First-principles data

Task: estimate the PBEsol result for Na2Ga2OSe3 [C2].
Answer: static permittivity 11.0

Q: What does HSE06+BSE give for SrH2PbO2Cl2 [Cm]?
A: The binding energy of the lowest direct exciton is 0.674 eV, the energy of the lowest bright exciton is 3.972 eV and the refractive index at 589 nm with excitons is 2.099.

Q: What does PET-OMat-S (machine-learned potential) give for antifluorite Li2O (under uniaxial strain of +3% in the [111] direction)?
A: The mean lattice thermal conductivity at 300 K is 15.96 W/(m K), the lattice thermal conductivity across the c axis at 300 K is 17.02 W/(m K), the lattice thermal conductivity along the c axis at 300 K is 13.84 W/(m K) and the mean lattice thermal conductivity at 300 K with a single isotope of each element is 16.36 W/(m K).

Q: What does PET-OMat-S (machine-learned potential) give for RbNbS3 [Cmc2_1]?
A: The lowest optical phonon at the zone centre (negative if imaginary) is -40.09 cm⁻¹.

Task: estimate the LDA result for N2O [Pnma].
Answer: lowest optical phonon at the zone centre (negative if imaginary) 40.79 cm⁻¹

Q: What does PBEsol give for Ba2SrO3 [Immm] (+3% uniaxial strain along [010])?
A: The energy relative to the unstrained cell is 5.699 meV/atom and the uniaxial stress, positive in tension is 2.989 GPa.

Task: estimate the r2SCAN result for GaAl3N3P [Amm2] (remark: without LO-TO splitting).
Answer: top optical phonon 601 cm⁻¹

Q: What does HSE06 give for RbLiCdO2 [C2/m] (+1% biaxial strain in the (001) plane)?
A: The computed band gap is 2.61 eV.

Q: What does PBEsol give for Ba2HgO3 [R-3m]?
A: The energy of formation is -1.97 eV per atom.

Task: estimate the r2SCAN result for cubic TiC (under uniaxial strain of +2% in the [111] direction).
Answer: lowest optical phonon at the zone centre (negative if imaginary) 491.4 cm⁻¹

Task: estimate the PET-OMat-S (machine-learned potential) result for ZrRhPdPt [Pmmm].
Answer: volume 16.1 Å³ per atom

Task: estimate the r2SCAN result for Rb2MgHgF6 [Fm-3m].
Answer: lowest optical phonon at the zone centre (negative if imaginary) 56.23 cm⁻¹

Task: estimate the r2SCAN result for Al4P2AsSb [R3m].
Answer: lattice constant a 4.026 Å, lattice constant c 39.60 Å, density 3.285 g/cm³, mean distance to the nearest neighbour 2.425 Å, shortest distance from Sb to its first shell of neighbours 2.566 Å and longest distance from Sb to its first shell of neighbours 2.655 Å

Task: estimate the PBEsol result for MnFe2In3 [Cmmm].
Answer: volume 16.0 Å³ per atom

Q: What does Stillinger-Weber (force field) give for ordered CdS0.2Se0.8 [I-4]?
A: The lowest optical phonon at the zone centre (negative if imaginary) is 99.90 cm⁻¹.

Q: What does MACE-MPA-0+D3(BJ) (machine-learned potential) give for CuNbO3 [C2/m] (+1% equibiaxial strain in (001))?
A: The energy relative to the unstrained cell is 0.900 meV/atom and the mean in-plane stress, positive in tension is 1.033 GPa.

Task: estimate the r2SCAN result for Au3Pd2 [Immm].
Answer: energy of formation -0.11 eV per atom

Task: estimate the MACE-MPA-0 (machine-learned potential) result for Pb4CdS3Se2 [I4mm] (+2.25% equibiaxial strain in (110)).
Answer: volume 28.3 Å³ per atom

Q: What does PBEsol give for BaLa2Ca3 [P4/mmm]?
A: The density of states within about 0.4 eV of the Fermi level is 1.478 states/eV per atom and the highest zone-centre vibration of the computed cell is 156.1 cm⁻¹.

Q: What does PBEsol give for PtGe [R-3m]?
A: The volume is 17.3 Å³ per atom.
Measurements on PtGe (Pnma) find a volume of 16.14 Å³/atom (diffraction).

Task: estimate the r2SCAN result for BaCaZr2O6 [Imm2].
Answer: energy of formation -3.55 eV per atom

Q: What does LDA give for HgSnSe [P3m1]?
A: The bulk modulus is 40 GPa.

Task: estimate the PBEsol result for Mg2Y3Al [P-3m1].
Answer: volume 25.0 Å³ per atom

Task: estimate the PET-OMat-S (machine-learned potential) result for Mg2Zn3CdSe6 [P1].
Answer: transverse speed of sound in a polycrystal 2.128 km/s and elastic Debye temperature 240.3 K